First-principles data

HgInPSe in R3m, No. 160 by r²SCAN+rVV10 -> calculated energy band gap 0.2 eV
TaW$_{5}$Si$_{2}$(001) slab in Pmma, No. 51 by r2SCAN -> surface formation energy 2.0 J m-2
Ni$_{4}$As$_{3}$P$_{2}$(11$\bar{2}$3) slab in P$\bar{6}$m2, No. 187, spin polarization neglected by r2SCAN -> surface formation energy 1.0 J m-2
ZnGeP2 in R3m by r²SCAN+rVV10 -> K$_{0}$ 81 GPa [lab value: ZnGeP2 (I-42d): bulk modulus = 79 GPa (energy-dispersive x-ray diffraction in a diamond anvil cell)]
kesterite-type ZnAg2GeS4 by HSE06 with spin-orbit coupling -> E$_{g}$,dir − E$_{g}$ (HSE06+SOC) 0.00 eV, HSE06 band gap reduction due to spin-orbit coupling 0.01 eV
Cs$_{2}$MgP$_{2}$S$_{6}$ in P2$_{1}$/c, No. 14 by r²SCAN+rVV10 -> V/N 27 A^3/atom
BaAl$_{2}$As$_{2}$ in P6$_{3}$/mmc, No. 194 by LDA -> magnetic moment per atom 0.0 Bohr magnetons per atom
GdCuO2 in R-3m by r2SCAN -> K$_{0}$ 123 GPa
NaLiHgSiS$_{4}$ in I$\bar{4}$, No. 82 by r²SCAN+rVV10 -> V/N 22 A^3/atom
TiAs$_{2}$O$_{5}$ in P$\bar{4}$2$_{1}$m, No. 113 by HSE06 -> ΔE$_{f}$ -1.9 eV atom⁻¹
AlPaBr4Cl3F in P1 by HSE06 -> calculated energy band gap 3.2 eV
Cd$_{4}$ZnBe$_{3}$S$_{8}$ in Pc, No. 7 by G0W0 with spin-orbit coupling -> calculated energy band gap 3.7 eV
LiIr$_{2}$O$_{4}$ in Fd$\bar{3}$m, No. 227 by r2SCAN -> density 9.38 g cm⁻³, decomposition energy ΔE$_{d}$ (compound minus competing phases) 142 meV per atom, cohesive energy 4.92 eV atom⁻¹, density of states at the Fermi energy 0.56 per eV per atom
CsKCu$_{2}$TeS in Pmmn, No. 59 by r2SCAN -> magnetic moment per atom 0.0 Bohr magnetons per atom
LaBN$_{2}$ in R$\bar{3}$c, No. 167 by HSE06 -> calculated E$_{g}$ (direct) 3.09 eV, calculated band gap including spin-orbit coupling 3.06 eV, density 5.71 g cm⁻³, decomposition energy ΔE$_{d}$ (compound minus competing phases) 11 meV per atom
ZnAl$_{3}$GeN$_{5}$ in Cm, No. 8, ion: Cu, by: interstitial, directions: 1 by a search for hops corrected in HSE06 (with a learned potential, which alone relaxed some or all structures) (remark: here with no correction for the supercell's size) -> lowest barrier to long-range interstitial Cu migration with the HSE06 hybrid functional 1.91 eV